Simulation summary

Hg$_{2}$Ti$_{5}$N$_{4}$ (mercury titanium nitride) (P$\bar{3}$m1) | r2SCAN | ΔE$_{f}$ -1.45 eV per atom
Zn-Al compound ZnAl (P6$_{3}$/mmc) | r2SCAN | ΔE$_{f}$ 0.02 eV per atom
AuSe (gold monoselenide) (Fmmm) | r2SCAN+D4 | ΔE$_{f}$ -0.10 eV per atom; vs experiment: AuSe (C2/m): formation enthalpy = -0.04333 eV/atom (powder, 298.15 K, EMF of solid-state galvanic cells)
CsBa$_{2}$Pb$_{3}$F$_{11}$ (cesium barium lead fluoride) (Cm) | r2SCAN | ΔE$_{f}$ -3.15 eV per atom
EuHfP2 (R-3m) | r2SCAN | ΔE$_{f}$ -1.52 eV per atom
TbSc2Ni3Sb3 (Imm2) | r2SCAN | ΔE$_{f}$ -0.98 eV per atom
Rb$_{3}$LuBr$_{6}$ (rubidium lutetium bromide) (P2$_{1}$/c) | r2SCAN+rVV10 | ΔE$_{f}$ -2.05 eV per atom
Cs2GeCl6 (Fm-3m) | vdW-DF-cx | ΔE$_{f}$ -1.62 eV per atom; vs experiment: formation enthalpy = -1451 kJ/mol (single crystal, 298 K)
La$_{3}$CuO$_{5}$ (lanthanum copper oxide) (Pm) | r2SCAN | ΔE$_{f}$ -3.13 eV per atom
Ba2Pd2Pb (C2/c) | r2SCAN | ΔE$_{f}$ -0.66 eV per atom
TlAcOF2 (P4/nmm) | vdW-DF-cx | ΔE$_{f}$ -3.02 eV per atom
LaPtSi (lanthanum platinum silicide) (I4$_{1}$md) | r2SCAN | ΔE$_{f}$ -1.25 eV per atom
Ba-Ce-Rh compound BaCe$_{2}$Rh$_{6}$ (P$\bar{3}$m1) | PBE | ΔE$_{f}$ -0.54 eV per atom
U-Cu-Al compound UCu$_{4}$Al$_{8}$ (I4/mmm) | r2SCAN | ΔE$_{f}$ -0.28 eV per atom
Cs-Pt-Ag compound CsPt$_{2}$Ag (R$\bar{3}$m) | r2SCAN | ΔE$_{f}$ -0.09 eV per atom
Cs-Pt-Zn compound CsPt$_{2}$Zn (Cmmm) | PBE | ΔE$_{f}$ -0.29 eV per atom
Sm-Ni-Sn compound SmNi2Sn2 (P4/nmm, No. 129) | r2SCAN | ΔE$_{f}$ -0.53 eV per atom
HfSnO$_{4}$ (hafnium tin oxide) (Cmmm) | r2SCAN | ΔE$_{f}$ -2.81 eV per atom
PaOSe (P4/nmm) | r2SCAN | ΔE$_{f}$ -2.81 eV per atom
Ti$_{2}$SnN (titanium tin nitride) (P6$_{3}$/mmc) | r2SCAN | ΔE$_{f}$ -1.16 eV per atom
BiZr$_{2}$F$_{11}$ (bismuth zirconium fluoride) (Pba2) | BEEF-vdW | ΔE$_{f}$ -3.44 eV per atom
NaPdSb (sodium palladium antimonide) (F$\bar{4}$3m) | r2SCAN | ΔE$_{f}$ -0.36 eV per atom
WReSiB (I4$_{1}$/amd) | r2SCAN | ΔE$_{f}$ -0.35 eV per atom
Li-Ru-Sn compound LiRuSn$_{2}$ (Fm$\bar{3}$m) | r2SCAN | ΔE$_{f}$ -0.17 eV per atom
Ti$_{2}$ON$_{2}$ (Iba2) | r2SCAN | ΔE$_{f}$ -2.13 eV per atom
Mg$_{4}$Rh$_{4}$Ir$_{3}$P$_{6}$ (magnesium rhodium iridium phosphide) (Pm$\bar{3}$n) | PBEsol | ΔE$_{f}$ -0.76 eV per atom
CuTaO3 (R-3c) | r2SCAN+rVV10 | ΔE$_{f}$ -2.28 eV per atom
NaCaYCl6 (R3) | r2SCAN+rVV10 | ΔE$_{f}$ -2.59 eV per atom
SrAuI (strontium gold iodide) (R$\bar{3}$m) | rev-vdW-DF2 | ΔE$_{f}$ -1.20 eV per atom
potassium tetrasilicate wadeite | r2SCAN | ΔE$_{f}$ -2.86 eV per atom; vs experiment: K2Si4O9 (β): formation enthalpy = -4330.4 kJ/mol (298 K)
KNa$_{3}$Ba$_{2}$O$_{4}$ (potassium sodium barium oxide) (Cmme) | r2SCAN | ΔE$_{f}$ -1.77 eV per atom
Sr$_{8}$Mn$_{8}$O$_{21}$ (strontium manganese oxide) (Pmm2) | r2SCAN+U | ΔE$_{f}$ -2.54 eV per atom